Calculated properties

* TaPd (P4/nmm), +1.5% biaxial strain in the (001) plane: HSE06 calculated band gap 0.00 eV
* MgSnCl6 (R-3, No. 148): HSE06 elastic constant C33 62.96 GPa, elastic constant C44 23.29 GPa, longitudinal speed of sound in a polycrystal 4.044 km/s, transverse speed of sound in a polycrystal 2.474 km/s, elastic Debye temperature 281.4 K
* cubic perovskite cesium cadmium fluoride (Pm-3m, No. 221): HSE06 (remark: doubtful) hole mass (harmonic mean over directions) 1.076 m_e
* Ag2HgPbS2Te2 (C2, No. 5): TASK density of states within about 0.2 eV of the Fermi level 0.129 states/eV per atom
* mercury(II) cyanamide (P2_1/c, No. 14), biaxially strained by -0.5% in the (001) plane: DD-r2SCANH calculated band gap 3.62 eV
* IrCo (I4_1/amd, No. 141): PET-OMat-S (machine-learned potential) energy of formation 0.00 eV per atom
* ordered GaSe0.75S0.25 (P6_3mc, No. 186): HSE06+D3 calculated band gap 2.02 eV
* AuAl8 (I4/mmm, No. 139): SG4 calculated band gap 0.00 eV
* AgAlTe2 (Pna21): TM calculated smallest direct gap 1.563 eV [lab value: AgAlTe2 (I-42d): band gap 2.3 eV]
* ordered Hf1.5Ti0.5O (C2/m, No. 12): PBEsol elastic Debye temperature 424.8 K
* 1T-PdSe2 (P-3m1): r2SCAN+D3(BJ) elastic Debye temperature 222.3 K
* lutetium dodecaboride (Fm-3m, No. 225): r2SCAN-L energy of formation -0.25 eV per atom